We ran SevenNet-0 (machine-learned potential) on NaLiSc<sub>2</sub>F<sub>8</sub> (P2/m) and found that its Voigt–Reuss–Hill shear modulus is 15.65 GPa, its VRH-averaged elastic modulus E is 43.15 GPa, its highest Γ-point phonon frequency of the simulation cell is 495.6 1/cm, its Poisson's ratio ν<sub>H</sub> in the Hill approximation is 0.379, its polycrystalline P-wave velocity is 5.093 km s⁻¹ and its isotropic aggregate V<sub>S</sub> is 2.249 km s⁻¹. We ran PBE on the (010) surface of FeCoAs2 (Pmn21) (5.2 Å film) (remark: doubtful) and found that its E<sub>vac</sub> − E<sub>F</sub> is 4.83 eV. We ran PBEsol on Ni replacing Cu in Co<sub>5</sub>Cu (P-62m) (25% Ni substitution) and found that its lattice parameter along the a axis is 4.260 Å, its c is 3.989 Å, its average nearest-neighbor distance at the 12-coordinate dopant site is 2.444 Å and its ΔV/V (per-atom volumes) is -0.401 %. When Al<sub>2</sub>B<sub>2</sub>P<sub>3</sub>N (P-6m2) is calculated with HSEsol, the calculated electronic band gap is 1.57 eV. When Ga replacing Zn in MgZnSe<sub>2</sub> (R-3m) (1 of 7 replaced) is calculated with SevenNet-l3i5 (machine-learned potential), the ΔE<sub>sub</sub> is 0.18 eV. Experiment gives AlN (P63mc) an electron affinity of 1.9 eV. We ran PBE on a (10-10)-oriented wurtzite AlN surface (P6<sub>3</sub>mc) (thickness t = 16.2 Å) and found that its conduction band minimum below the vacuum level is 2.88 eV. When the (100) surface of AlCu (C2/m) (7.6 Å film) is calculated with MACE-MPA-0 (machine-learned potential), the surface energy γ is 1.21 J/m^2. Experimentally, SnS (Fm-3m) has a = 5.8 Å (diffraction). Experimentally, SnS (orthorhombic, Pnma) has a density of 5.08 g/cm³. We ran r2SCAN on rocksalt SnS (Fm-3m) and found that its lattice parameter along the a axis is 5.804 Å, its ρ is 5.122 g cm⁻³, its average nearest-neighbour interatomic distance is 2.902 Å and its average distance from S to its 6 nearest neighbors is 2.902 Å. We ran PBE+D3(BJ) on a neutral W-site vacancy (site 2 of 3) in W<sub>3</sub>MoS<sub>6</sub>Se<sub>2</sub> (P3m1) (36-atom supercell, referenced to the pure elements) (remark: doubtful) and found that its formation energy is 5.29 eV. When In<sub>3</sub>P<sub>2</sub>As (Imm2) is calculated with RPBE, the θ<sub>D</sub> from elastic constants is 265.3 K. We ran PBE+D3(BJ) on a (11-20)-oriented GaAl<sub>4</sub>P<sub>5</sub> surface (R3m) (thickness t = 5.8 Å) and found that its IP is 5.64 eV. When HfZr2TiO8 (C222) is calculated with PBEsol (remark: doubtful: it includes the strain energy of another functional's geometry), the E<sub>form</sub> is -3.42 eV/atom. When Cd replacing Ga in GaNO<sub>4</sub> (I-4) (1 of 4 replaced) is calculated with PBEsol, the calculated largest E<sub>g</sub> near the Fermi energy is 3.700 eV and the calculated E<sub>gap</sub> (HOMO-LUMO) is 0.098 eV. We ran PBEsol on Sr<sub>2</sub>ZnTeO<sub>6</sub> (Fm-3m) and found that its K<sub>0</sub> is 142 GPa. We ran PBE on a neutral Zr-site vacancy in ZrTi<sub>3</sub>O<sub>8</sub> (Cmmm) (supercell of 48 atoms) (remark: doubtful: the moment doesn't fit the electron count, so bands are partly filled on this k-mesh) and found that its net magnetic moment of the simulation cell (spin only) is 2.906 μ_B and its highest spin magnetic moment among all atomic sites is 0.336 μ_B. When Zr<sub>3</sub>C<sub>2</sub> (R3m) is calculated with r2SCAN (remark: doubtful: the average over energy may be far from the value at the Fermi level itself, and can even change the other way), the DOS within ~0.4 eV of E<sub>F</sub> is 0.393 states/eV per atom. We ran LDA on Zr<sub>2</sub>N (P4<sub>2</sub>/mnm) and found that its DOS within ~0.4 eV of E<sub>F</sub> is 0.531 states/eV per atom. We ran LDA on LiAg2 (P2/m) and found that its lattice parameter along the a axis is 4.684 Å, its b-axis lattice constant is 2.858 Å and its c is 6.838 Å. When Si<sub>3</sub>GeO<sub>8</sub> (C2/m) is calculated with PBEsol, the volume is 8.2 Å³/atom. We ran PET-MAD-S 1.6 (machine-learned potential) on Sc<sub>2</sub>AlIn<sub>3</sub>N<sub>6</sub> (C2/m) and found that its softest optical mode frequency at q = 0 (negative if unstable) is 137.0 1/cm. When a (100)-oriented In<sub>5</sub>P<sub>4</sub>As surface (Imm2) (thickness t = 6.4 Å) is calculated with PBEsol (remark: doubtful: it includes the strain energy of another functional's geometry), the surface energy γ is 0.72 J/m^2. We ran LDA on a 2D sheet of W<sub>2</sub>Se<sub>3</sub>Te (Pmc2<sub>1</sub>) (layer number N = 1) (remark: doubtful) and found that its IP is 5.42 eV. When a (101)-oriented Bi<sub>2</sub>O<sub>2</sub>Te surface (I4/mmm) (thickness t = 7.7 Å) is calculated with PBE, the average nearest-neighbour interatomic distance is 2.363 Å, the film thickness measured between the outermost atomic centers is 5.920 Å and the minimum nearest-neighbour distance is 2.170 Å. When a (11-20)-oriented MgZnO<sub>2</sub> surface (P3m1) (thickness t = 8.2 Å) is calculated with PBE+D3 (remark: doubtful: it includes the strain energy of another functional's geometry), the surface energy γ is 1.44 J/m^2. We ran PBEsol on SnSeS (Imma) and found that its SnS<sub>2</sub>–SnSe<sub>2</sub> mixing energy (Fd-3m endmembers as reference) is 2.750 meV per atom. When SrCa<sub>3</sub>O<sub>4</sub> (C2/m) is calculated with PBEsol, the softest optical mode frequency at q = 0 (negative if unstable) is 139.0 1/cm. We ran PBE on a neutral Ta vacancy in K3Ta2NbO9 (P-3m1) (30-atom cell) (remark: doubtful) and found that its net magnetic moment of the simulation cell (spin only) is 4.999 μ_B. Experiment gives HfTiO4 (orthorhombic, Pbcn) an optical gap of 3.42 eV (film, annealed, indirect allowed transition, XPS Hf:Ti 0.38:0.62, optical absorption). We ran r2SCAN on a neutral Ti-site vacancy in HfTiO<sub>4</sub> (P2<sub>1</sub>) (supercell of 24 atoms) and found that its calculated largest E<sub>g</sub> near the Fermi energy is 2.019 eV and its calculated E<sub>gap</sub> (HOMO-LUMO) is 0.000 eV. When Nb<sub>3</sub>C<sub>2</sub>N (P6<sub>3</sub>22) is calculated with PBEsol, the E<sub>form</sub> is -0.82 eV/atom. We ran PBE0@PBE on a (010)-oriented BaNCSCl surface (P2<sub>1</sub>/m) (thickness t = 6.9 Å) and found that its IP is 6.48 eV. We ran PBE on Zn substituting for Cu (6-fold site) in Ba2NaAgCu2O4 (P-1) (1 in 6) and found that its ΔE<sub>sub</sub> is 0.52 eV. We ran WC on a (110)-oriented rocksalt LiCl surface (Fm-3m) (thickness t = 9.0 Å) (remark: doubtful: it includes the strain energy of another functional's geometry) and found that its surface energy γ is 0.37 J/m^2.